- Ir2SnGeTe8 in P-1: r²SCAN vL (polycrystal) 2.898 km s⁻¹, shear sound speed (polycrystalline) 1.515 km s⁻¹, Debye temperature ΘD from the average sound velocity 167.0 K
- Hf3ZrC4 in P4/mmm: r²SCAN lattice constant a 3.294 Å, lattice parameter c 9.315 Å, density 11.08 g/cc, mean nearest-neighbour (NN) spacing 2.318 Å
- Si4C3Ge in #25, -1% equibiaxial strain in (001): rev-vdW-DF2 (remark: doubtful) energy relative to the unstrained structure 2.431 meV atom⁻¹
- Y2W2S9 in P-1: GGA-PBEsol (remark: doubtful) hole effective mass (harmonic mean over directions) 1.331 mₑ
- Ir4Ni in #166: r²SCAN (remark: without LO-TO splitting) highest-frequency Γ mode without LO–TO splitting 261 1/cm
- In4BAs2PSb2 in Cm, -2.4% biaxial strain in the (001) plane: LDA volume 25.1 Å³ per atom
- AlB2-type CrB2, +2.25% equibiaxial strain in (11-20): r2SCAN+SOC net spin moment 0.70 Bohr magnetons per atom
- Ta8AlGaGe2 in #89, -2.4% equibiaxial strain in (001): PET-OMAD-S (machine-learned potential) volume 16.1 Å³ per atom
- anti-La2O3-type Mg3Sb2: GGA-PBEsol volume 25.8 Å³ per atom [expt.: volume = 26.18 Å³/atom (diffraction)]
- In2AlN3 in #119, -0.75% equibiaxial strain in (001): AM05 calculated energy gap 0.52 eV
- MnGa4 in #229, 4 GPa: rMS-RPBEl net spin moment 0.00 Bohr magnetons per atom
- LaPtCu4 in F-43m: GGA-PBEsol E_form -0.30 eV per atom
- BaAuIn2Ge in #107, lattice parameters set to BaAuAl2Ge values: GGA-PBEsol electron-phonon resistivity at 300 K 19.2 μΩ-cm
- Ta2Au2In in #139, lattice parameters set to Ta2Rh2In values: HSE calculated energy gap 0.00 eV
- HfSiGe2O8 in #10: GGA-PBEsol bulk modulus 241 GPa
- Ba4GeS5 in #79: PET-MAD-S 1.6 (machine-learned potential) E_form -1.98 eV per atom
- PCl3 in P63, at 1.5 GPa: HSE06+D3 lowest optical phonon frequency at Γ (imaginary shown as negative) 52.47 1/cm
- CuAl5O8 in F-43m: GGA-PBEsol Poisson's ratio (Hill) 0.320, vL (polycrystal) 8.694 km s⁻¹, shear sound speed (polycrystalline) 4.473 km s⁻¹, Debye temperature ΘD from the average sound velocity 710.6 K
- Sn2PbGeSe8 in P2/m, +1.5% shear strain between [100] and [010]: r2SCAN+rVV10 average DOS within approximately ±0.4 eV of the Fermi level 0.482 states/eV per atom
- In5AlAs6 in #156, under uniaxial strain of -0.75% in the [1-100] direction: GGA-PBEsol lowest optical phonon frequency at Γ (imaginary shown as negative) 27.68 1/cm
- Sr4Po3S in #221: PET-MAD-S 1.6 (machine-learned potential) Debye temperature ΘD from the average sound velocity 198.9 K
- CoSnCl5F in #1: GGA-PBEsol maximum atom-resolved spin moment 2.436 μ_B
- LuRu2RhB2 in #65: HSE calculated energy gap 0.00 eV
- MgPb3SeTe3 in R3m: HLE17 me* 0.62 mₑ